[optB88-vdW] WNbSe3Te (P3m1): calculated VBM–CBM gap = 0.00 eV
[LDA] GaAl5N6 (P31m): calculated VBM–CBM gap = 3.95 eV
[LDA (VWN)] AlGaNAs (P3m1): calculated VBM–CBM gap = 0.00 eV
[HSE06] GaInCdSe2Te2 (C2), [001] axis strained uniaxially by -1.2%: calculated VBM–CBM gap = 1.75 eV
[HSE06] LaPtGe2Sn (I4mm): calculated VBM–CBM gap = 0.00 eV
[mTASK] InScN2 (P4/nmm), (001)-plane biaxial strain: +1.5%, cell clamped out of plane: calculated VBM–CBM gap = 1.50 eV
[BEEF-vdW] Sn2Sb3As3 (Fmm2): calculated VBM–CBM gap = 0.00 eV
[vdW-DF-cx] ZnNa2O2 (R-3m), in the Na2NiO2 lattice: calculated VBM–CBM gap = 0.00 eV
[HSE06] VHf3Ta2C3 (P3m1): calculated VBM–CBM gap = 0.00 eV
[HSE06] Cu2BaSiS4 (I-42m): calculated VBM–CBM gap = 2.48 eV
[DSH] CdZn2Se2Te (Cmc21): calculated VBM–CBM gap = 2.42 eV
[r2SCAN+SOC] SnRb2H6 (P-3m1), in the K2SnH6 lattice: calculated VBM–CBM gap = 1.78 eV
[HSE06] GaNi2Y2 (Immm): calculated VBM–CBM gap = 0.00 eV
[r2SCAN] GaP (gallium phosphide) (Cmc21): calculated VBM–CBM gap = 1.74 eV; vs expt.: GaP (F-43m): band gap 2.26 eV (300 K)
[HSE06] AlGa4P3As2 (R3m), ε_biax = -1.5% in the (10-10) plane: calculated VBM–CBM gap = 1.88 eV
[evGW0@r2SCAN] NaRbTe (P4/nmm): calculated VBM–CBM gap = 3.78 eV